| Crystal | Symmetry | Case | Theory | Remark | Result | observed |
|---|---|---|---|---|---|---|
| In4Au | C2/m, #12 | uniaxial strain ∥ [010]: -1.6% | r2SCAN+rVV10 | - | electronic density of states near the Fermi level (within about 0.2 eV) 0.375 states/eV per atom | - |
| Sc2GeSb2Se7 | P-3m1, #164 | (0001)-plane biaxial strain: -1.5% | rev-vdW-DF2 | - | volume 25 Å³/atom | - |
| cadmium(II) sulfide | P6_3mc, #186 | - | PBEsol | - | a-axis length 4.126 Å; c lattice constant 26.92 Å; crystallographic density Dx 4.836 g cm⁻³; mean nearest-neighbour distance 2.525 Å; d_min(Cd–first shell) 2.524 Å; distance from Cd to its farthest first-shell neighbor 2.527 Å | CdS (phase not stated): density = 4.82 g/cm³ (single crystal, hexagonal, class 6mm) |
| NiPt2PdSi4 | Pm, #6 | 2 GPa | LDA | - | electronic density of states near the Fermi level (within about 0.2 eV) 0.263 states/eV per atom | - |
| TaBSi2 | P3m1, #156 | same cell size and shape as TaBGe2 | r2SCAN | - | lowest optical phonon frequency at Γ (imaginary shown as negative) 177.0 cm-1 | - |
| SrBaSb4O12 | P2/m, #10 | (001)-plane biaxial strain: -0.75% | MACE-MPA-0 (machine-learned potential) | - | energy relative to the unstrained structure 1.521 meV/atom; half-trace of the in-plane stress tensor (compression negative) -2.055 GPa | - |
| scandium orthoaluminate | C2/m, #12 | (001)-plane biaxial strain: +1.5% | LDA | - | distance from O to its farthest first-shell neighbor 2.312 Å; out-of-plane strain normal to (001) -1.084 % | - |
| Mo2ZrHfN4 | Pmm2, #25 | +2% biaxial strain parallel to (001), zero out-of-plane strain | r2SCAN | - | electronic density of states near the Fermi level (within about 0.2 eV) 0.255 states/eV per atom; energy relative to the unstrained structure 18.78 meV/atom; half-trace of the in-plane stress tensor (compression negative) 13.47 GPa | - |
| Tl4AsF | R-3m, #166 | - | PBE+D3(BJ) | doubtful | electronic density of states near the Fermi level (within about 0.2 eV) 0.342 states/eV per atom | - |
| Cd2AsI | P3m1, #156 | - | PBE+D3(BJ) | - | bulk modulus K 27 GPa | - |
| In3Al2As2Sb3 | Imm2 | - | PET-OMat-S (machine-learned potential) | - | volume 31 Å³/atom | - |
| lanthanum cobalt manganese oxide | Fm-3m, #225 | - | PET-OMat-S (machine-learned potential) | without LO-TO splitting | highest optical phonon frequency at Γ 595 cm-1 | La2CoMnO6 (P21/c): highest zone-centre phonon = 642 cm⁻¹ (polycrystal, 295 K, Raman) |